DFT (r2SCAN) gives the C$_{i}$ (q = 0) defect in AlAu$_{8}$ in C2/m (27-atom supercell) (remark: doubtful: the cells may differ in a second way, such as a distortion that only some of them made, so their differences needn't come from the stated change) a density of states within about 0.4 eV of the Fermi level of 0.289 states/eV per atom.

DFT (r2SCAN) gives Ti substituting for Nb (site 1 of 2) in ZrNb2VN4 in Pmm2 (1 in 8) a substitution energy of -1.00 eV.

MS0 predicts that PtRuTa$_{2}$ (100) in I4/mmm (8.1 Å thick film) has a density of states within about 0.2 eV of the Fermi level of 0.970 states/eV per atom.

DFT (r2SCAN) gives Ga$_{2}$PdSc$_{3}$ (101) in P4/mmm (12.6 Å thick film) a mean distance to the nearest neighbour of 2.760 Å, a distance between the film's outermost nuclei of 11.41 Å and a shortest distance between two atoms of 2.601 Å.

DFT (PBEsol) predicts that the (11-20) surface of LaTaSi3 in P63/mmc (6.2 Å film) has a work function of 4.50 eV.

vdW-DF2 gives the (110) surface of CsClF in I4/mmm (12.0 Å film) an ionization potential of 6.12 eV.

SevenNet-l3i5 (machine-learned potential) predicts that the V$_{H}$ (q = 0) defect in H$_{6}$Mg$_{2}$Ru in Fm$\bar{3}$m (72-atom simulation cell, with respect to the elemental phases) has a formation energy of 0.38 eV.

DFT (PBEsol) predicts that Fe$_{2}$Mn$_{2}$Ni$_{3}$ in I4mm (remark: doubtful) has a density of states within about 0.4 eV of the Fermi level of 1.226 states/eV per atom, a spin polarisation near the Fermi level of 9.87 % and a largest spin moment on one atom of 2.425 μB.

DFT (PBEsol) predicts that the Cu$_{La}$ (q = 0) defect in CuLaSrTe$_{3}$ in P$\bar{1}$ (36-atom simulation cell, with respect to the elemental phases) has a formation energy of 5.35 eV.

hybrid DFT (HSE06) predicts that the N$_{Al}$ (q = 0) defect (site 2 of 3) in Al$_{6}$N$_{5}$P in P31m (36-atom simulation cell, with respect to the elemental phases) has a formation energy of 10.60 eV.

hybrid DFT (HSE06) gives a (100) slab of Ga2CuAsTe2 (≈10-Å-thick layer with the outermost As substituted by Sb, indices in the ordered crystal's lattice basis) an electron affinity of 3.96 eV.

DFT (r2SCAN) gives Cu$_{3}$Ir (11$\bar{2}$0) in R$\bar{3}$m (5.2 Å thick film) a mean distance to the nearest neighbour of 2.417 Å, a distance between the film's outermost nuclei of 3.709 Å and a shortest distance between two atoms of 2.401 Å.

HISS gives GeMoSi in P4/nmm a density of states within about 0.2 eV of the Fermi level of 0.078 states/eV per atom.

DFT (r2SCAN) predicts that TiSi2NbC4 in P3m1 has a density of states within about 0.4 eV of the Fermi level of 0.258 states/eV per atom.

r2SCAN+SOC gives AgPt$_{2}$Te$_{3}$ (0001) in P$\bar{3}$m1 (5.2 Å thick film) a calculated smallest direct gap of 0.915 eV.

DFT (PBEsol) gives a neutral Ba vacancy in Ba2PdAu6Si in R-3m (30-atom cell, from the pure elements) a formation energy of 3.34 eV.

WC gives SC16 AsGa (001) (10.4 Å thick film) an electron affinity of 4.13 eV. Experimentally, AsGa (F-43m) has an electron affinity of 4 eV.

optB88-vdW predicts that Ru3Sn7 in Im-3m has a calculated gap between filled and empty levels of 0.000 eV.

DFT (PBEsol) predicts that CuLiNb$_{2}$Se$_{6}$ in R3 has a volume of 20.2 Å³/atom.

BEEF-vdW gives Ta substituting for Y (next to 12 Cu, 1 Ga and 3 Y) in Y3Cu8Ga in Cm (1 in 9) (remark: doubtful: it includes the strain energy of another functional's geometry) a substitution energy of 1.97 eV.

HSE06+D3(BJ) predicts that SnPtS3Se in Cm has a calculated widest gap near the Fermi level of 1.161 eV and a calculated gap between filled and empty levels of 1.161 eV.

DFT (r2SCAN) predicts that the V$_{N}$ (q = 0) defect (site 6 of 8) in InN$_{8}$Sc$_{5}$Y$_{2}$ in R3m (48-atom simulation cell, with respect to the elemental phases) (remark: doubtful) has a formation energy of 2.27 eV.

DFT (r2SCAN) predicts that AlV$_{8}$ in I4/mmm has a volume of 13.6 Å³/atom.

DFT (r2SCAN) gives a neutral Rh vacancy in YSc2RhAl3Si2 in Amm2 (36-atom cell) a mean outward shift of the defect site's first shell of neighbours of -0.019 Å and a largest shift of a host atom of 0.186 Å.

BEEF-vdW predicts that InPd$_{3}$Sn$_{4}$Sr$_{2}$ in P$\bar{4}$m2 has a density of states within about 0.4 eV of the Fermi level of 0.443 states/eV per atom.

DD-PBE0 gives AuBi$_{2}$Cs$_{3}$Rb$_{2}$ in R$\bar{3}$m a calculated band gap of 0.89 eV.

PBEsol+DMFT predicts that Au$_{4}$CoCu$_{3}$In$_{4}$ in P2/m has a largest lasting moment of a d shell in the paramagnet of 0.319 μB, a largest instantaneous moment of a d shell of 1.456 μB and a mass enhancement of the quasiparticles of 1.241.

MEAM (force field) predicts that Fe in P6/mmm has a volume of 11.9 Å³/atom. In experiments on Fe (Im-3m), the volume is 11.64 Å³/atom (10 K, diffraction).

rev-vdW-DF2 gives TaNb2Ge2 in P4/mbm a density of states within about 0.2 eV of the Fermi level of 0.580 states/eV per atom.

BEEF-vdW predicts that Ga substituting for Al in Ti2Pd9Al in P4/mmm (1 in 4) has a substitution energy of 0.50 eV.

hybrid DFT (HSE06) predicts that a (10-10) film of Cs2LaAgI6 (about 7 Å thick) has a calculated band gap of 3.48 eV.

DFT (PBEsol) predicts that Ni$_{2}$Si$_{2}$Zr in I4/mmm has a density of states within about 0.4 eV of the Fermi level of 0.613 states/eV per atom.